Q: What does DFT (r2SCAN) give for hexagonal zirconium cobalt boride ZrCo3B2 (space group P6/mmm, #191)?
A: The mean density of states in a window of roughly ±0.2 eV centred on E_F is 0.446 states/eV per atom.

Q: What does DFT-PBE give for L12 MgAg3?
A: The V/N is 18.0 Å3/atom.
When it is measured, the volume is 17.34 Å³/atom (diffraction).

Task: estimate the DFT-PBE result for a free-standing 2D crystal of tin cadmium oxide Sn3CdO4 (remark: doubtful).
Answer: ionization energy 5.18 eV

Q: What does DFT-PBE give for cubic bismuth antimonide BiSb (space group Fm-3m, #225) (remark: doubtful)?
A: The mean density of states in a window of roughly ±0.2 eV centred on E_F is 0.187 states/eV per atom and the average v_F is 7.002 10⁵ m/s.

Task: estimate the DFT (r2SCAN) result for Sr3Ti4Mn2O15 (space group C2/m).
Answer: magnetic moment per atom 0.25 Bohr magnetons per atom

Q: What does r2SCAN+rVV10 give for tetragonal Sr2SnGeF8 (space group P4mm, #99)?
A: The volumetric mass density is 4.870 g/cm³, the mean nearest-neighbour distance is 2.204 Å, the unit-cell parameter a is 4.178 Å, the lattice parameter c is 10.13 Å and the d_avg (Sr site to first-shell neighbours) is 2.678 Å.

Q: What does WC give for lautite (CuAsS)?
A: The formation energy from the elements is -0.15 eV/atom.
As measured, CuAsS (Pnma) has a formation enthalpy of -64.11 kJ/mol (298 K, EMF with Cu+ solid electrolyte).

Task: estimate the DFT-PBE result for monoclinic intermetallic FeCoNi2 (space group Cm, #8).
Answer: mean density of states in a window of roughly ±0.2 eV centred on E_F 0.823 states/eV per atom, average v_F 3.124 10⁵ m/s, spin polarization near E_F -62.91 % and largest atomic spin magnetic moment 2.685 Bohr magnetons